Within PET-MAD-S 1.6 (machine-learned potential), HfTiSi [I4/mmm] is found to have a bulk modulus of 121 GPa. Within DFT-r2SCAN, TiCoSi [P63mc, hexagonal] is found to have a formation energy of -0.7 eV per atom. Within DFT-PBEsol, NbIrGe [P-6m2, hexagonal] is found to have a resistivity times mean free path, ρλ (mean over directions) of 20.95 10⁻¹⁶ Ω m², a resistivity times mean free path, ρλ (in the basal plane) of 20.06 10⁻¹⁶ Ω m², a resistivity times mean free path, ρλ (along c) of 22.99 10⁻¹⁶ Ω m², a Poisson's ratio (Hill average) of 0.310, a longitudinal speed of sound in a polycrystal of 5.440 km/s and a transverse speed of sound in a polycrystal of 2.854 km/s. MgCdCu [P4/nmm, tetragonal] (on the lattice of MgAgCu) was studied in DFT-r2SCAN, where its calculated band gap equals 0.0 eV. Ba3Mg3AsN2H3 [R3] was studied in DFT-PBEsol (remark: doubtful), where its mean electronic relative permittivity equals 7.977 and its long-wavelength refractive index (mean over directions) equals 2.824. Measurements on Ba3B2Ti3O12 (P-62m) find a volume of 13.03 Å³/atom (diffraction). Ba3B2Ti3O12 [P-62m, hexagonal] was studied in PET-OMat-S+D3(BJ) (machine-learned potential), where its volume equals 13 Å³ per atom. Within DFT-r2SCAN, B3 BeS (-0.5% biaxial strain in the (111) plane) is found to have an energy relative to the unstrained cell of 0.593 meV/atom and a mean in-plane stress, positive in tension of -1.204 GPa. VRhCoZn [I-4m2, tetragonal] (at 20 GPa) was studied in r2SCAN+rVV10, where its density of states within about 0.2 eV of the Fermi level equals 0.435 states/eV per atom and its mean Fermi velocity equals 4.221 10⁵ m/s. FePtNi [I4mm, tetragonal] was studied in PET-OMat-S (machine-learned potential), where its volume equals 13 Å³ per atom. Within DFT-HSE06, ordered HgSi0.25Ge0.75 [R3m, rhombohedral] (on the lattice of Sn4SiGe3) is found to have a calculated band gap of 0.0 eV. Mo6AlGe [Pm-3, cubic] was studied in MACE-MPA-0 (machine-learned potential), where its volume equals 15 Å³ per atom. Zr2VRh [P4/mmm] was studied in DFT-r2SCAN, where its lowest optical phonon at the zone centre (negative if imaginary) equals 118.8 cm⁻¹. ordered Mg0.25Cd0.75S0.75Se0.25 [P3m1, trigonal] (+2.4% biaxial strain in the (0001) plane) was studied in SCAN0, where its calculated band gap equals 2.9 eV. LaCu2Ge2 [I4/mmm, tetragonal] was studied in DFT-r2SCAN, where its density of states within about 0.2 eV of the Fermi level equals 0.277 states/eV per atom, its Drude plasma energy (mean over directions) equals 4.995 eV, its Drude plasma energy (in the basal plane) equals 4.903 eV, its Drude plasma energy (along c) equals 5.174 eV, its resistivity times mean free path, ρλ (mean over directions) equals 15.63 10⁻¹⁶ Ω m² and its resistivity times mean free path, ρλ (in the basal plane) equals 16.96 10⁻¹⁶ Ω m². Within DFT-HSE06, ordered Mg0.5Cd0.5PbP2 [I-4, tetragonal] is found to have a calculated smallest direct gap of 0.660 eV. Within DFT-r2SCAN, WRh5Al4 [P4/mmm, tetragonal] is found to have a density of 9.955 g/cm³, a mean distance to the nearest neighbour of 2.574 Å, a lattice constant a of 2.909 Å, a lattice constant c of 15.89 Å and a mean distance from the Rh site to its 8 nearest neighbours of 2.601 Å. Within PET-OMAD-S (machine-learned potential), InGeTe2 [R-3m, rhombohedral] (+3% biaxial strain in the (0001) plane) is found to have a lowest optical phonon at the zone centre (negative if imaginary) of 57.26 cm⁻¹. SnSTe [C2/m, monoclinic] (+1.6% biaxial strain in the (100) plane) was studied in DFT-r2SCAN, where its density of states within about 0.2 eV of the Fermi level equals 0.147 states/eV per atom. AuCu5 [P-62m, hexagonal] was studied in WC, where its density of states within about 0.2 eV of the Fermi level equals 0.328 states/eV per atom. In4Ga2As3Sb3 [P3m1, trigonal] (-1% uniaxial strain along [1-100]) was studied in HISS, where its volume equals 29 Å³ per atom. Ti5Pd [P4/mmm, tetragonal] was studied in DFT-PBEsol, where its lowest optical phonon at the zone centre (negative if imaginary) equals 89.96 cm⁻¹. Within r2SCAN+rVV10, NbRh2Al [Fm-3m] is found to have a volume of 15 Å³ per atom. Within r2SCAN+rVV10, BaVO2H [P4/mmm, tetragonal] is found to have a density of states within about 0.2 eV of the Fermi level of 0.342 states/eV per atom, a spin polarisation near the Fermi level of 100 % and a largest spin moment on one atom of 1.818 μB. SrBeSbH [P3m1, trigonal] was studied in DFT-r2SCAN, where its formation energy equals -0.7 eV per atom.